BaMnO3 (space group P63mc, hexagonal) by HSEsol (remark: in its own antiferromagnetic order) -> net magnetization 0.00 Bohr magnetons per atom
D022 Al3V (space group I4/mmm, tetragonal) by RPBE -> cell length a 3.796 Å, lattice parameter c 8.365 Å; vs expt.: a = 3.777, c = 8.324 Å (powder X-ray diffraction)
PdTe2 (space group P-3m1, trigonal) by r2SCAN+D4 -> formation energy from the elements -0.35 eV/atom; vs expt.: formation enthalpy = -75.75 kJ/mol (298.15 K, solution calorimetry)
Nb2CAs MAX phase (space group P63/mmc) by rVV10 -> formation energy from the elements -0.57 eV/atom
AsCV2 (space group P63/mmc, hexagonal) by revPBE+D3 -> formation energy from the elements -0.63 eV/atom
B2 HfCo (space group Pm-3m) by r2SCAN+D3 -> cell length a 3.154 Å; vs expt.: a = 3.164 Å (diffraction)
spinel ZnGa2O4 (space group Fd-3m) by DFT-LDA -> highest phonon frequency as q → 0 including the nonanalytic term 706 1/cm
CsGdCdSe3 (space group Cmcm) by vdW-DF3-opt2 -> cell length a 4.281 Å, lattice parameter b 15.731 Å, lattice parameter c 11.115 Å; vs expt.: a = 4.278, b = 15.832, c = 11.155 Å (153 K, diffraction, on the paper's own axes)
double perovskite AlCa2NbO6 by HSE06+D3 -> ε(0) 21.5; vs expt.: static permittivity = 27 (ceramic, at 7.02 GHz)
LaTe3 (space group Cmcm) by DFT-LDA -> formation energy from the elements -1.10 eV/atom
Cu2Rb2S4Ti (space group P42/mcm, tetragonal) by r2SCAN+rVV10 -> volume 22.5 A^3/atom; vs expt.: volume = 22.95 Å³/atom (153 K, diffraction)
tetragonal C2La by r2SCAN meta-GGA -> cell length a 3.967 Å, lattice parameter c 6.589 Å; vs expt.: a = 3.934, c = 6.572 Å (diffraction)
B20 FeSi by DFT-LDA -> C33 438 GPa, C44 171 GPa, C66 171 GPa; vs expt.: C44 = 125.2 GPa (single crystal, 300 K)
CuRbSe3Zr (space group Cmcm, orthorhombic) by RPBE -> volume 27.6 A^3/atom
B2Bi2O7Zn (space group Pba2, orthorhombic) by revPBE+D3 -> C33 172 GPa, C44 55.9 GPa, C66 44.6 GPa
MnI2 (space group P-3m1) by vdW-DF2 (remark: in its own antiferromagnetic order) -> net magnetization 0.00 Bohr magnetons per atom